Computed values

Compound  Space group  expt.  Method  Remark  Mean atomic volume [Å³ per atom]
TaZrHf3S6Se4  Cm  -  rev-vdW-DF2  -  22.6
PdZn5  Amm2  -  PBEsol  -  13.9
Zr2Ge  P-62m  -  r2SCAN  -  20.3
WTaSi  P-62m  -  r2SCAN-L  -  15.4
NaH3ZnO3  P42bc  -  PET-OMAD-S (machine-learned potential)  -  9.5
Co3PdNi3  I4mm  -  MACE-MPA-0 (machine-learned potential)  -  11.7
SiP  R3m  SiP (Cmc21): volume = 20.64 Å³/atom (293 K, diffraction)  HSE06+D3  -  20.6
HfBC  P-6m2  -  MACE-MPA-0 (machine-learned potential)  doubtful: it relaxed to a cell whose proportions differ from the given one's by over 8%  9.0
PdTl6  P4/mmm  -  r2SCAN  -  27.9
NaAcPb2SeS3  Imm2  -  HSE06  -  27.5
Ag3K3As2  R-3m  volume = 27.64 Å³/atom (diffraction)  PBEsol  -  26.8
ordered Sn0.4Ge0.2Si0.4  C2/m  -  r2SCAN  -  26.0
NiPt2CoFe2  P4mm  -  PET-OMat-S (machine-learned potential)  -  13.0
TaNa2CsSeS3  Cm  -  PBEsol  -  29.4
AlGaBAs3  Imm2  -  HSE06  -  19.5
ordered Cd0.1Hg0.1Zn0.8S0.2Te0.8  Cm  -  PBEsol  -  27.4
SnTeS  P4_2mc  -  rVV10  -  31.6
ordered MgHf0.5Ti0.5PN  P-1  -  PBEsol  -  14.6
SrSiBi2O8  P-3  -  GAM  -  15.0
La6GeSe5  C2/m  -  PET-OMAD-S (machine-learned potential)  -  27.8
Cu3YP2  P-3m1  -  r2SCAN+rVV10  -  14.7
pseudobrookite-type TiGa2O5  -  -  MACE-MPA-0 (machine-learned potential)  -  11.5
AlAg2Ti  Fm-3m  -  vdW-DF2  -  18.0
Al5Ni2Zr  I4/mmm  -  EAM (force field)  doubtful: it relaxed to a cell whose proportions differ from the given one's by over 8%  16.0
TiPd2  C2/m  -  r2SCAN  -  15.2
Zn6Ir3Mg2  C2/m  -  r2SCAN  -  14.2
AlB2  P6/mmm  -  PBEsol  -  8.4
ordered Sn0.6Si0.3Ge0.1  Cm  -  PBEsol  -  28.3
Ni2Cu2PtNb  Imm2  -  PBEsol  -  12.3
CoTlCl3  P6_3/mmc  -  r2SCAN  -  24.5
Sn4AuPdAg  P2/m  -  PBEsol  -  22.5
CaBa2B2S6  C2/m  -  HSE06  -  24.2